| compound | space group | method | result | lab value |
|---|---|---|---|---|
| CsTl2BS3 | P2_1/m, no. 11 | r2SCAN+rVV10 shifted to the HSE06 gap | refractive index at long wavelengths 2.44; electronic permittivity 5.93; refractive index at 589 nm 2.65; birefringence at long wavelengths 0.320; birefringence at 589 nm 0.477; onset of direct absorption at 1 per μm 2.71 eV | - |
| AuAsF6 | F-43m, no. 216 | r2SCAN shifted to the HSE06 gap + SOC | direct absorption at 589 nm 0.00 per μm; efficiency of an ideal solar cell 0.5 μm thick by direct absorption 2.3 % | - |
| Nb5Ga3 | I4/mcm | r²SCAN | energy of formation -0.40 eV/atom | formation enthalpy -212 kJ/mol, or -0.275 eV per atom (give or take 0.018, by direct synthesis calorimetry) |
| ordered Ta1.5Nb1.5Sb | Pmm2, no. 25 | r²SCAN | electrons per atom (filled shells, Ta 5d) 4.1; band centre from the Fermi level (filled shells, Ta 5d) -2.03 eV; electrons per atom (filled shells, Nb 4d) 4.4; band centre from the Fermi level (filled shells, Nb 4d) -1.99 eV; electrons per atom (filled shells, Sb 5s) 1.3; band centre from the Fermi level (filled shells, Sb 5s) -10.86 eV | - |
| ScGeTaO6 | P4_2nm, no. 102 | r²SCAN | quadrupole coupling size (Ge) 15.5 MHz; highest NQR line (Ge) 2.53 MHz; field gradient Vzz (Ta) -12.7 ×10²¹ V/m²; field gradient's asymmetry (Ta) 0.55; quadrupole coupling size (Ta) 971 MHz; highest NQR line (Ta) 201 MHz | - |
| Cu6Zn3Ga2 | C2/m, no. 12 | r²SCAN | reflectance (450 nm) 63 %; reflectance (550 nm) 65 %; reflectance (633 nm) 70 %; reflectance (650 nm) 71 % | - |
| CaTiF5 | P2_1/c, no. 14 | r2SCAN+U | nearest neighbours (Ti–F) 1.91 Å; nearest neighbours (Ca–F) 2.21 Å | - |
| C11H13N5O4S | P-1 | r2SCAN+rVV10 shifted to the HSE06 gap | refractive index at long wavelengths 1.76; electronic permittivity 3.11; refractive index at 589 nm 1.81; birefringence at long wavelengths 0.326; birefringence at 589 nm 0.383; Abbe number 20 | - |
| C23H27BrO4 | P1, no. 1 | r2SCAN + SOC | valence spin splitting 0.00 meV; conduction spin splitting 1 meV | - |
| La2YHfN4 | P2/m, no. 10 | r²SCAN | resistivity times mean free path along worst axis 22.1 ×10⁻¹⁶ Ω m² | - |
| Y6Co2Sb | Immm, no. 71 | r²SCAN | states at the Fermi level 0.55 per eV per atom | - |
| NiPdGaF6 | C2/c, no. 15 | r2SCAN+U | computed band gap 1.16 eV | - |
| TiCuSiAs | P4/nmm | r²SCAN | bulk modulus 131 GPa | - |
| Sr2TiSnO6 | Fm-3m, no. 225 | r²SCAN | electrons per atom (filled shells, Ti 3d) 2.0; band centre from the valence band top (filled shells, Ti 3d) -3.25 eV; electrons per atom (filled shells, Sn 5s) 0.6; band centre from the valence band top (filled shells, Sn 5s) -6.64 eV; electrons per atom (filled shells, Sn 5p) 0.9; band centre from the valence band top (filled shells, Sn 5p) -4.09 eV | - |
| La4CuMn3O12 | P-1, no. 2 | r2SCAN+U | electrons per atom (filled shells, La 5d) 1.1; band centre from the Fermi level (filled shells, La 5d) -4.21 eV; electrons per atom (filled shells, La 4f) 0.2; band centre from the Fermi level (filled shells, La 4f) -3.27 eV; electrons per atom (filled shells, Cu 3d) 9.2; band centre from the Fermi level (filled shells, Cu 3d) -4.32 eV | - |
| Mn2Ni9Al | P4/mmm, no. 123 | r²SCAN | quadrupole coupling size (Al) 0.280 MHz; highest NQR line (Al) 0.084 MHz | - |
| Zr5Ti5Ge6 | Amm2 | r²SCAN | states at the Fermi level 0.49 per eV per atom | - |
| Ba3Fe2PdO9 | P-3m1, no. 164 | r2SCAN+U | field gradient Vzz (Fe) -0.15 ×10²¹ V/m²; field gradient's asymmetry (Fe) 0.00 | - |
| HP2-SiS2 | - | r²SCAN | electron mass (along b) 0.69 m_e; electron mass (at 2° from a) 0.74 m_e; electron mass (at 2° from the normal to the ab plane) 4.7 m_e | - |
| Cs2Np2Se5 | Cmce, no. 64 | r2SCAN+rVV10 | states at Fermi level with spin-orbit coupling 0.15 per eV per atom | - |
| LaCe2Rh2Pd2Si4 | Immm, no. 71 | r²SCAN | electrons per atom (filled shells, Si 3p) 2.8; band centre from the Fermi level (filled shells, Si 3p) -3.05 eV | - |
| Y5Pd4Ga | P4/mmm, no. 123 | r²SCAN | volume 21.7 Å³/atom | - |
| K3TlNp2Te6 | C2/m, no. 12 | r2SCAN+rVV10 | energy of formation -1.14 eV/atom | - |
| Gd3YO6 | R-3, no. 148 | r²SCAN | mean spins with what they induce (Gd) 7 μB | - |